According to DFT-r2SCAN, cubic GdNi2 (space group #227) has a m(Gd) of 7.13 μB and a m(Ni) of -0.19 μB. Measurements on GdNi2 (Fd-3m) find an ordered moment of 0.2 μB (for Ni, antiparallel to Gd, in 1.4 T, at 25 K, by x-ray magnetic circular dichroism).
According to r2SCAN+U, triclinic Bi4MnFe3O12 (space group #1) has a m(Mn) of -3.25 μB.
According to DFT-r2SCAN, tetragonal MnRu3Ir12 (space group #123) has a m(Mn) of 3.53 μB.
According to DFT-r2SCAN, tetragonal Ti5CrFe4 (space group #123) has a m(Cr) of 1.90 μB.
According to DFT-r2SCAN, rhombohedral SrGaF6 (space group #166) has a m(F) of 0.16 μB.
According to DFT-r2SCAN, tetragonal Ti2NbSb (space group #123) has a m(Ti) of 0.10 μB.
According to DFT-r2SCAN, orthorhombic RbCoPaS3 (space group #63) has a m(Co) of 1.73 μB and a m(Pa) of -0.58 μB.
According to DFT-r2SCAN, cubic ScFe4Al (space group #216) has a m(Sc) of -0.46 μB, a m(Fe) of 2.46 μB and a m(Al) of -0.17 μB.